Computed values

Task: estimate the PBEsol result for LaCeMn2Al6 (Fm-3m).
Answer: electron spin polarization in an energy window around E_F 70.31 %, isotropic shear modulus μ (Hill approximation) 61.88 GPa, Hill Young's modulus E_H 152.8 GPa, elastic stiffness c11 253.9 GPa, elastic stiffness c12 17.16 GPa and elastic stiffness c44 38.83 GPa

Q: What does PBE0-1/3 give for HgCdSeTe (Fmm2) (remark: doubtful: it includes the strain energy of another functional's geometry)?
A: The energy relative to the ordered P-4m2 structure is -0.870 meV/atom.

Task: estimate the SevenNet-l3i5 (machine-learned potential) result for Al4V3C6 (R-3m).
Answer: isotropic shear modulus μ (Hill approximation) 100.8 GPa, Hill Young's modulus E_H 258.3 GPa, elastic stiffness c11 334.5 GPa, elastic stiffness c12 161.0 GPa, elastic stiffness c13 119.5 GPa and elastic stiffness c33 308.5 GPa

Q: What does PBEsol give for TlSbSe2 (R-3m)?
A: The V/N is 27.5 Å³/atom.
In experiments on TlSbSe2 (Cmmm), the volume is 28.21 Å³/atom (diffraction).